| formula | symmetry | system | functional | remark | result | experimental value |
|---|---|---|---|---|---|---|
| AsTe₂ | #164 | - | HISS | - | calculated E_g 0.00 eV | - |
| InS | #58 | substitutional Ir on the S site (Ir_S), 1/16 substitution | WC | doubtful: it includes the strain energy of another functional's geometry | energy of substitution 2.67 eV | - |
| monoclinic In₂Ge₂O₇ | - | - | DFT-r2SCAN | - | volume per atom 13.0 Å³ per atom | volume = 12.73 Å³/atom (300 K, diffraction) |
| MnPdNi2 | P4/mmm | neutral Ni vacancy, 32-atom cell, from the pure elements | DFT-PBEsol | - | formation energy E_f 1.77 eV | - |
| In₂PdIrMg₄ | #187 | - | DFT-HSE06 | doubtful: it includes the strain energy of another functional's geometry | E_form -0.45 eV/atom | - |
| VMg₂I₆ | #12 | atomically thin sheet, 1 ML | EV93 | - | largest on-site spin moment 2.640 μ_B | - |
| tetragonal LaVO4 | I41/amd | Zn substituting for V, 1 in 6 | DFT-HSE06 | - | energy of substitution 12.38 eV | - |
| Pb₂Ge₈SeS₃Te₆ | #8 | - | DFT-HSE06 | - | calculated E_g 0.78 eV | - |
| Sn₂V₂NbS₁₀ | #164 | substitutional Bi on the Sn site (Bi_Sn), 1/6 substitution | HSE06+D3(BJ) | - | largest on-site spin moment 1.249 μ_B | - |
| Bi₂ScS₄Cl | #12 | - | DFT-HSE06 | - | minimum distance between any two atoms 2.573 Å | - |
| HfLaAs₂ | #166 | - | PET-OMat-S (machine-learned potential) | without LO-TO splitting | highest optical phonon frequency at Γ 204 1/cm | - |
| Ag₅Pt | #12 | - | DFT-r2SCAN | - | average distance between Ag and its 12 nearest neighbours 2.881 Å | - |
| CuNb₃ | #129 | neutral interstitial O (Oᵢ), 32-atom cell, Cu-rich growth conditions | MACE-MPA-0 (machine-learned potential) | - | formation energy E_f -1.87 eV | - |
| MoNb₅ | #123 | (110) surface plane, slab thickness = 9.2 Å | DFT-r2SCAN | - | specific surface energy 2.35 J/m2 | - |
| MoNbBa₂O₆ | #225 | substitutional Sc on the Mo site (Sc_Mo), 1/4 substitution | DFT-PBEsol | - | N(E) within ~0.4 eV of E_F 0.273 states/eV per atom; spin polarization near the Fermi level 17.51 %; cell spin magnetic moment 4.771 μ_B; largest on-site spin moment 0.817 μ_B | - |
| Y5RuIn4 | P4/mmm | - | DFT-PBEsol | - | N(E) within ~0.4 eV of E_F 0.605 states/eV per atom | - |
| ZnHg₂Cd₂S₅ | #119 | - | SevenNet-l3i5+D3(BJ) (machine-learned potential) | - | E_form -0.52 eV/atom | - |
| Sc3Ir2NiSn3 | P-62m | - | HISS | - | K_0 148 GPa | - |
| Pt₂ScSi | #63 | - | DFT (LDA) | - | calculated E_g 0.00 eV | - |
| Ag₂SrGeS₄ | #23 | (001) surface plane, slab thickness = 7.6 Å | HISS+SOC | - | calculated E_g 3.10 eV | bulk Ag2SrGeS4 (tetragonal): band gap = 1.73 eV |
| Ni₃CaO₄ | #223 | neutral O vacancy (V_O), supercell of 32 atoms | DFT-PBEsol | - | N(E) within ~0.4 eV of E_F 0.496 states/eV per atom | - |
| Zn₃HgCd₂Se₆ | #156 | substitutional Sb on the Cd site (Sb_Cd) (site 2 of 2), 25% Sb doping | DFT-HSE06 | doubtful: the moment doesn't fit the electron count, so bands are partly filled on this k-mesh | calculated E_LUMO − E_HOMO 0.000 eV; cell spin magnetic moment 0.778 μ_B; largest on-site spin moment 0.268 μ_B | - |
| ScFe4As2 | P42/mnm | (001) surface, 9.3 Å film | HISS | doubtful: it includes the strain energy of another functional's geometry | specific surface energy 0.78 J/m2 | - |
| perovskite YGaO3 | Pnma | Ge substituting for O (4-fold site), 1 in 24 | MACE-MPA-0 (machine-learned potential) | - | energy of substitution 8.74 eV | - |